monoclinic Zn₂MoO₇Te [P2₁, no. 4] | r2SCAN0 | lattice parameter a: 5.142 angstrom | unit cell dimension b: 8.400 angstrom | lattice constant c: 7.241 angstrom | crystallographic angle β: 99.60 °
cubic Zr₂Nd₂O₇ [Fd3̄m, no. 227] | B3LYP | lattice parameter a: 10.783 angstrom; vs observed: a = 10.66 Å (pyrochlore, single crystal, 6 K, neutron diffraction)
orthorhombic Co₂Si | r2SCANh | lattice parameter a: 4.828 angstrom | unit cell dimension b: 3.761 angstrom | lattice constant c: 7.012 angstrom; vs observed: a = 4.918, b = 3.738, c = 7.109 Å (diffraction, on the paper's own axes)
bowieite (Rh₂S₃) | DFT (r2SCAN) | lattice parameter a: 8.523 angstrom | unit cell dimension b: 6.012 angstrom | lattice constant c: 6.171 angstrom; vs observed: a = 8.462, b = 5.985, c = 6.138 Å (diffraction, on the paper's own axes)
monoclinic Mo₂FeBi₃O₁₂ [C2/c, no. 15] | RPBE | lattice parameter a: 17.281 angstrom | unit cell dimension b: 12.267 angstrom | lattice constant c: 5.414 angstrom | crystallographic angle β: 107.47 °
CsTa3O6(SeO3)2 [P-3m1] | DFT-PBEsol | lattice parameter a: 5.542 angstrom | lattice constant c: 10.678 angstrom; vs observed: a = 5.515, c = 10.571 Å (293 K, diffraction)
3R-GaAgO₂ | vdW-DF-cx | lattice parameter a: 2.992 angstrom | lattice constant c: 18.613 angstrom; vs observed: a = 2.989, c = 18.534 Å (3-layer polytype, powder)
zinc-blende GaAs [F-43m] | r2SCAN+D3 | lattice parameter a: 5.639 angstrom; vs observed: a = 5.653 Å (cubic zinc blende, XRD peak at bulk reference position)
monoclinic CrNaSi₂O₆ [C2/c, no. 15] | rVV10 | lattice parameter a: 9.691 angstrom | unit cell dimension b: 8.769 angstrom | lattice constant c: 5.319 angstrom | crystallographic angle β: 107.44 °; vs observed: a = 9.579, b = 8.722, c = 5.267 Å (single crystal, 297 K, single-crystal X-ray diffraction, on the paper's own axes)
orthorhombic CdEuGeS₄ [Ama2, no. 40] | PBE+D3 | lattice parameter a: 10.067 angstrom | unit cell dimension b: 9.976 angstrom | lattice constant c: 6.442 angstrom
CdEr₂S₄ spinel | r2SCAN+D3 | lattice parameter a: 11.105 angstrom; vs observed: a = 11.135 Å (spinel)
monoclinic Nb₂K₃AsSe₁₁ [Cc, no. 9] | optB88-vdW | lattice parameter a: 14.992 angstrom | unit cell dimension b: 12.953 angstrom | lattice constant c: 9.947 angstrom | crystallographic angle β: 100.31 °
NbFeSb [F-43m] | PBE+D3 | lattice parameter a: 5.896 angstrom; vs observed: a = 5.95 Å (half-Heusler, ceramic)
chalcopyrite CdSiAs₂ | hybrid DFT (HSE06) | lattice parameter a: 5.917 angstrom | lattice constant c: 10.954 angstrom; vs observed: a = 5.884, c = 10.882 Å (chalcopyrite, 298 K)
cubic AlSb | r2SCAN+D3 | lattice parameter a: 6.149 angstrom; vs observed: a = 6.1 Å (298 K)
rhombohedral AsI₃ [R3̄, no. 148] | vdW-DF3-opt2 (remark: it relaxed far from the starting structure) | lattice parameter a: 7.101 angstrom | lattice constant c: 19.993 angstrom; vs observed: a = 7.19, c = 21.38 Å (DO5)
spinel CdFe2O4 [Fd-3m] | PBE+U | lattice parameter a: 8.833 angstrom; vs observed: a = 8.69 Å (cF56)
AlB2-type HoB₂ | LAK | lattice parameter a: 3.297 angstrom | lattice constant c: 3.849 angstrom; vs observed: a = 3.281, c = 3.813 Å (AlB2 type, polycrystal, X-ray diffraction)
SiS2-type BeBr₂ | HSE06+D3 | lattice parameter a: 5.465 angstrom | unit cell dimension b: 10.371 angstrom | lattice constant c: 5.479 angstrom; vs observed: a = 5.569, b = 10.405, c = 5.543 Å (diffraction, on the paper's own axes)
lithiophilite (MnLiPO₄) | r2SCAN+D3 (remark: D3 may have made this false) | lattice parameter a: 10.377 angstrom | unit cell dimension b: 6.074 angstrom | lattice constant c: 4.699 angstrom; vs observed: a = 10.456 Å (olivine, powder XRD, on the paper's own axes)
tetragonal SrC2 [I4/mmm] | LAK | lattice parameter a: 4.123 angstrom | lattice constant c: 6.839 angstrom; vs observed: a = 4.11, c = 6.68 Å (tetragonal)
marcasite FeTe2 [Pnnm] | rev-vdW-DF2 | lattice parameter a: 5.240 angstrom | unit cell dimension b: 6.234 angstrom | lattice constant c: 3.869 angstrom; vs observed: a = 5.26 Å (ε, oP6, on the paper's own axes)
YbIn3 [Pm-3m] | rVV10 | lattice parameter a: 4.681 angstrom; vs observed: a = 4.616 Å (ordered Cu3Au type)
wurtzite ZnS [P6₃mc, no. 186] | vdW-DF-cx | lattice parameter a: 3.796 angstrom | lattice constant c: 6.233 angstrom; vs observed: a = 3.811, c = 6.234 Å (wurtzite, 300 K)
L21 InMnCu₂ | r2SCAN+D4 | lattice parameter a: 6.145 angstrom; vs observed: a = 6.187 Å (diffraction)
triclinic Ba₆Al₄B₁₄O₃₃ [P1̄, no. 2] | BEEF-vdW | lattice parameter a: 7.119 angstrom | unit cell dimension b: 14.113 angstrom | lattice constant c: 14.927 angstrom | unit-cell parameter α: 86.88 ° | crystallographic angle β: 88.83 ° | angle between the a and b axes: 83.81 °
manganosite (MnO) | hybrid DFT (HSE06) | lattice parameter a: 4.428 angstrom; vs observed: a = 4.445 Å (rock salt, 299 K, X-ray diffraction)
C15 HfV2 [Fd-3m] | DFT-PBEsol | lattice parameter a: 7.218 angstrom; vs observed: a = 7.398 Å (diffraction)
L12-ordered Pt₃Cr | MS2 | lattice parameter a: 3.862 angstrom; vs observed: a = 3.874 Å (quoted Cr-Cr distance along the cube edge)
defect chalcopyrite Ga₂ZnSe₄ | DFT (r2SCAN) | lattice parameter a: 5.567 angstrom | lattice constant c: 10.937 angstrom; vs observed: a = 5.496, c = 10.99 Å (defect chalcopyrite, 298 K, structure assignment uncertain)
sigma-phase AlTa₂ | DFT-PBE | lattice parameter a: 9.944 angstrom | lattice constant c: 5.216 angstrom; vs observed: a = 9.828, c = 5.232 Å (Nb2Al type)
D03 Fe₃Si | RPBE | lattice parameter a: 5.647 angstrom; vs observed: a = 5.64 Å